Co2FePb (Fm-3m) by HSE06 -> bulk modulus 93 GPa
Zr2Si (I4/mcm), +1.6% biaxial strain in the (001) plane by r2SCAN -> calculated band gap 0.0 eV; vs lab value: unstrained Zr2Si (tetragonal, I4/mcm): band gap 0 eV (metallic, no gap)
NiGe$_2$ (nickel digermanide) (Fm$\bar{3}$m) by PBEsol -> bulk modulus 124 GPa
Nb$_3$CuAu$_2$Zn$_6$ (Cmmm), uniaxial strain ∥ [010]: -3.6%, transverse dimensions constant by r2SCAN -> average nearest-neighbour interatomic distance 2.644 Å, shortest Cu–X distance (X in the first shell) 2.610 Å, longest Cu–X distance (X = first-shell neighbor) 2.734 Å
LaPdAl (P$\bar{6}$m2) by PBEsol -> softest optical mode frequency at q = 0 (negative if unstable) 98.50 1/cm
Ca2YZn3 (P4/mmm) by revTPSS -> mean density of states in a window of roughly ±0.2 eV centred on E$_F$ 0.735 states/eV per atom
ordered Cd$_{0.5}$Zn$_{0.5}$S$_{0.625}$Se$_{0.375}$ (R3m) by HSE06 -> calculated minimum direct band gap 1.706 eV
Sc3Al2N5 (I4/mmm) by r2SCAN -> VRH shear modulus G 174.8 GPa, Young's modulus (Voigt–Reuss–Hill average) 415.9 GPa, single-crystal elastic constant C11 471.1 GPa, single-crystal elastic constant C12 56.91 GPa, single-crystal elastic constant C13 136.2 GPa
Zn2Ni3As (R-3m) by r2SCAN (remark: doubtful: the average over energy may be far from the value at the Fermi level itself, and can even change the other way) -> mean density of states in a window of roughly ±0.2 eV centred on E$_F$ 0.537 states/eV per atom
In$_8$SnPb (C2/m) by optB88-vdW -> mean density of states in a window of roughly ±0.2 eV centred on E$_F$ 0.444 states/eV per atom
4H-silicon carbide, (10$\bar{1}$0) plane strained biaxially by +1% by HSE06 -> calculated minimum direct band gap 4.341 eV; vs lab value: unstrained SiC (cubic, F-43m): smallest direct gap 6.0 eV (300 K)
Pd$_6$CuNiZn$_4$ (I4/mmm) by HSE06 -> calculated band gap 0.0 eV
BaSbO3 (R-3), -1.5% biaxial strain in the (11-20) plane by GW (G₀W₀@r2SCAN) -> calculated band gap 1.7 eV; vs lab value: unstrained BaSbO3 (breathing-distorted cubic perovskite, Fm-3m): smallest direct gap 2.54 eV (powder, 300 K, diffuse reflectance spectroscopy)
chalcopyrite zinc germanium nitride, (001) plane strained biaxially by -0.5% by HSE06 -> calculated band gap 3.1 eV; vs lab value: unstrained ZnGeN2 (orthorhombic, Pna21): band gap 3.3 eV (direct)
BaMgAsBr (P4/nmm) by vdW-DF-cx -> average volume per atom 28 A^3/atom
ordered Mg$_{0.5}$Cd$_{0.5}$F$_2$ (I4$_1$md) by HSE06 -> calculated band gap 6.2 eV
AuNiO$_2$ (R$\bar{3}$m) by BEEF-vdW -> E$_{form}$ -0.6 eV per atom
CdBe2Zn2Se5 (R3m) by r2SCAN -> softest optical mode frequency at q = 0 (negative if unstable) 34.21 1/cm
MgBaSi (P4/nmm) by r2SCAN -> average volume per atom 31 A^3/atom; vs lab value: volume 27.88 Å³/atom (diffraction)
Ni$_5$SiAs (P4/mmm), constrained to the Ni$_5$GaAs lattice by LDA -> mean density of states in a window of roughly ±0.2 eV centred on E$_F$ 0.608 states/eV per atom
BN (boron nitride) (P$\bar{6}$m2) by HSE12 -> calculated band gap 6.1 eV; vs lab value: optical gap 6.04 eV (deep-UV cryogenic micro-photoluminescence of the exciton)
HfTi$_2$Ir$_9$ (P$\bar{3}$m1) by PBEsol -> mean density of states in a window of roughly ±0.4 eV centred on E$_F$ 0.696 states/eV per atom, VRH shear modulus G 173.6 GPa, Young's modulus (Voigt–Reuss–Hill average) 441.4 GPa, highest phonon frequency at q = 0 for the cell used in the calculation 259.1 1/cm, mixing energy relative to TiIr$_3$ and HfIr$_3$ in the Pm$\bar{3}$m structure 9.745 meV/atom, Hill-averaged Poisson ratio 0.272
Ir$_6$SnPb$_5$ (R32) by r2SCAN+SOC -> average volume per atom 21 A^3/atom
MgWN$_2$ (P6$_3$mc) by r2SCAN -> directional harmonic mean hole mass ⟨1/m$_h$*⟩⁻¹ 0.590 m_0
ScTaO$_4$ (scandium tantalate) (C2/m) by r2SCAN -> softest optical mode frequency at q = 0 (negative if unstable) 71.21 1/cm
PbSe$_2$ (lead diselenide) (I4/mcm), (001) plane strained biaxially by +1.5%, remaining dimensions unchanged by GFN1-xTB (tight binding) -> strain-induced change in total energy 7.756 meV/atom, half-trace of the in-plane stress tensor (compression negative) 3.465 GPa
Gd2Ru3Pt (R-3m) by r2SCAN (remark: doubtful) -> average volume per atom 18 A^3/atom
L12 Mn3Ge (Pm-3m), +1.2% uniaxial strain along [001] by r2SCAN+SOC -> mean density of states in a window of roughly ±0.2 eV centred on E$_F$ 0.631 states/eV per atom, maximum atom-resolved spin moment 3.199 μ_B, largest absolute orbital contribution to an atom's magnetic moment 0.004 μ_B; vs lab value: unstrained Mn3Ge (Pm-3m): ordered moment 0.87 μB (powder, for Mn, saturation magnetisation per Mn)
RhP (rhodium monophosphide) (P6$_3$/mmc) by PBEsol+DMFT -> maximum dynamically screened moment of a d shell in the paramagnetic state 0.058 μ_B, largest instantaneous d-shell magnetic moment 1.188 μ_B, quasiparticle mass renormalization 1.061
Ag2ZnSiS4 (I-4), +1.6% uniaxial strain along [110] by HSE06 -> calculated band gap 2.8 eV; vs lab value: unstrained Ag2ZnSiS4 (monoclinic, Pc): band gap 3.28 eV (direct)
WRh4 (I4/m) by PET-OMat-S (machine-learned potential) -> single-crystal elastic constant C44 175.0 GPa, Hill-averaged Poisson ratio 0.278, polycrystalline P-wave velocity 5.587 km s⁻¹, polycrystalline shear wave velocity 3.100 km s⁻¹, Debye temperature from elastic wave velocities 422.9 K
Ge2Sn7C (R3m) by PBEsol -> mean density of states in a window of roughly ±0.2 eV centred on E$_F$ 0.196 states/eV per atom